Simulation summary

When CaIr4B4 (P42/n) is calculated with GGA-PBEsol, the calculated electronic band gap is 0.0 eV.
We ran DD-r2SCANH with spin-orbit coupling on TeS (P3221) and found that its calculated electronic band gap is 1.3 eV.
We ran r2SCAN+U+rVV10 on CuNi3O4 (C2/m) and found that its shear modulus is 88 GPa and its modulus of elasticity in tension is 231 GPa.
When Y2NF2 (P-3m1) is calculated with r2SCAN+D4, the magnetic moment is 0.0 μ_B/atom.
When ZnTi4N5 (I4/m) is calculated with r²SCAN, the Allen–Dynes logarithmic average frequency is 31.7 meV, the clean-limit London penetration depth (r2SCAN) is 51 nm, the coherence length ξ of the defect-free superconductor calculated with the r2SCAN functional is 92 nm, the Fermi-surface variation of the superconducting energy gap Δ calculated with r2SCAN is 80 % and the twice the first moment of the Eliashberg function α²F(ω) in r2SCAN is 979 meV².
We ran r²SCAN on TaSi2N4 (R3m) and found that its formation energy from the elements is -1.2 eV/atom.
When FeCo2B3 (Cmcm) (double counting: fixed, bands: r2scan, kelvin: 600) is calculated with r2SCAN+DMFT at 600 K with a fixed double counting, the resistivity change with the assumed scattering rate scaled by 0.1 is 76 %.
We ran rev-vdW-DF2 on ZnIn2SnAs4 (I-4) and found that its formation energy from the elements is -0.2 eV/atom.
We ran r²SCAN on CuBeAlO3 (R3m) (temperature: 300, grain: 20) and found that its c-axis lattice thermal conductivity at 300 K from the Boltzmann transport equation with r2SCAN is 61.39 W/mK.
Experiment gives InBi (P4/nmm) a volume of 29.88 Å³/atom (diffraction). We ran vdW-DF-cx on indium bismuthide (InBi) (P4/nmm) and found that its V/N is 29 Å³/atom.
When RbAlGeSiO6 (I41/a) is calculated with r²SCAN, the calculated density is 3.22 g/cm3 and the cohesive energy of the solid is 5.64 eV/atom.
We ran HSE06, with r2SCAN's spin-orbit correction and a shift set by hand on MgGe4S2 (R-3m) (wavelength: 850, thickness: 1500, diameter: 30, bias: 3, gap: HSE06, bands: hse06, shift: 0.22) (remark: with an input set by hand) and found that its calculated band gap energy Eg of the photodiode material is 1.35 eV.
We ran linear response in r2SCAN on Mo7Si (Pm-3) (spin-orbit: if heavy) and found that its electron-phonon mass enhancement parameter λ is 0.72.
We ran r²SCAN on the LiMg2GeP3 (010) surface (Cc) and found that its ionization energy is 4.5 eV.
We ran r²SCAN on Ga4Hf3Sn2O16 (C2/m) and found that its calculated density is 7.21 g/cm3, its energy above the convex hull of competing phases is 37 meV per atom and its cohesive energy of the solid is 5.91 eV/atom.
When Ge2SiAs3 (C2/m) is calculated with r2SCAN+rVV10, the formation energy from the elements is -0.1 eV/atom.
When CdIn5O8 (F-43m) is calculated with r2SCAN+rVV10, the shear modulus is 44 GPa and the modulus of elasticity in tension is 121 GPa.
When In3As2P (Imm2) (wavelength: 850, thickness: 1500, diameter: 30, bias: 3, gap: HSE06, bands: hse06) is calculated with AMSET (on HSE06's bands), the μn (photodiode) is 6313.3 cm2/V·s and the μh (photodiode) is 224.5 cm2/V·s.
When FeInGa2 (P21/c) (temperature: 300, bands: hse06, carriers: holes, doping: 19) is calculated with strained cells' stresses (r2SCAN+rVV10), the AMSET input longitudinal modulus is 199 GPa.
When NiPd4O5 (P42/m) (temperature: 300) is calculated with Boltzmann equation in PET-MAD, on a structure that the potential relaxed and DFT didn't, the coherence fraction κC/κL at 300 K (MLIP, BTE) is 0.50 %, the τ_4ph⁻¹/τ_tot⁻¹ for heat-carrying phonons at T = 300 K (machine-learned potential, Boltzmann equation) is 5.9 %, the phonon mean free path at 50% cumulative lattice thermal conductivity at 300 K (BTE, machine-learning potential) is 164.1 nm, the phonon thermal conductivity along a at 300 K from the BTE with MLIP force constants is 55.97 W/mK, the lattice thermal conductivity κb at 300 K from BTE calculations with an ML potential is 55.97 W/mK and the κph ∥ c (300 K, BTE, ML potential) is 62.75 W/mK.
We ran r²SCAN on Tl4WO5 (I4) and found that its high-frequency dielectric constant ε∞ (r2SCAN) is 7.30.
When Na4Ag2PbBr4Cl4 (I4/mmm) is calculated with r2SCAN+rVV10, the calculated electronic band gap is 2.0 eV.
Experimentally, CuAlTe2 (I-42d) has a refractive index of 3.3 (chalcopyrite). We ran HSE06+D3, of the electrons alone, at long wavelengths on copper aluminum telluride (CuAlTe2) (I-42d) and found that its optical anisotropy Δn is 0.008 and its n is 2.777.
In experiments on TaCo3 (Pm-3m), the volume is 12.36 Å³/atom (diffraction). We ran r²SCAN on gamma′-TaCo3 and found that its V/N is 12 Å³/atom.